As2S15 in C2/c | r²SCAN+rVV10 | E_f -0.02 eV per atom
Tl32BiO3(PO4)(P2O7)7 in P3m1 | r2SCAN | E_f -1.72 eV per atom
Ca₃AlGe₂ in Pnma | r2SCAN | E_f -0.62 eV per atom
Sr5Pb3F in I4/mcm | r2SCAN | E_f -1.31 eV per atom
CuZn₇Co₁₅ThS₃₂ in R3m | r2SCAN | E_f -0.69 eV per atom
BiGa(BO3)2 in C2 | r²SCAN+rVV10 | E_f -2.18 eV per atom
CaBi₂S₄ in R3̄m | HSE06 | E_f -0.89 eV per atom
CoO in P4/nmm | r²SCAN+U+rVV10 | E_f -0.91 eV per atom [experimental value: CoO (cubic, Fm-3m): formation enthalpy -237.9 kJ/mol (298.15 K)]
K₂SbOF₅ in P2₁/m | r2SCAN | E_f -2.64 eV per atom
Ca₂₄Sn₄O₃₁S in P4mm | r²SCANh | E_f -2.93 eV per atom
SrCaLaBiO6 in Pc | r2SCAN | E_f -2.65 eV per atom
Ba₂GaSbO₆ in Fm3̄m | r2SCAN | E_f -2.41 eV per atom
Co₁₂Zn₃InN₃ in R3̄m | r2SCAN | E_f 0.03 eV per atom
ordered ZnSe₀.₂S₀.₈ in I4̄ | r²SCAN+rVV10 | E_f -0.94 eV per atom
KGaO₂ in I4̄2d | rev-vdW-DF2 | E_f -1.96 eV per atom
CsSc₁₆Hf₁₂B₆S₂₄ in P6̄m2 | r²SCAN+rVV10 | E_f -1.80 eV per atom
Cu2FeI4 in I-4 | r²SCAN+rVV10 | E_f -0.22 eV per atom
RbSc3Ru2Sn in I4/mmm | r2SCAN | E_f -0.50 eV per atom
BaAu2SnSe4 in P422 | r2SCAN | E_f -0.84 eV per atom
Ta7C8 in Fm-3m, no spin | r2SCAN | E_f -0.44 eV per atom
CsLa₂PS₂ in R3̄m | r²SCAN+rVV10 | E_f -2.07 eV per atom
La₃AlO in Pm3̄m | r²SCAN+rVV10 | E_f -1.49 eV per atom
Y₂₃Ir₂₀ in P1̄ | r2SCAN | E_f -0.85 eV per atom
CsMg₄Sb₂O₆F₇ in P312 | r2SCAN | E_f -2.80 eV per atom
AgAuSc₂O₄ in R3̄m | r²SCAN+rVV10 | E_f -2.49 eV per atom
LuSc(BO₃)₂ in R3̄ | r2SCAN | E_f -3.30 eV per atom
O3-LiCoO₂ | HSE06 | E_f -1.71 eV per atom [experimental value: formation enthalpy -679.6 kJ/mol (powder, 300 K)]
RhIn₃ in P4₂/mnm | r2SCAN | E_f -0.39 eV per atom
BaB₄C₂N₂ in Cmce | r2SCAN | E_f -0.80 eV per atom
KBi₃O₃SIF in P2₁/m | r²SCAN+rVV10 | E_f -1.45 eV per atom
Sm(HSeO₃)(SeO₃)·2H₂O in P2₁2₁2₁ | r²SCAN+rVV10 | E_f -1.48 eV per atom
BaRuO₄ in I4₁/a | r2SCAN | E_f -1.81 eV per atom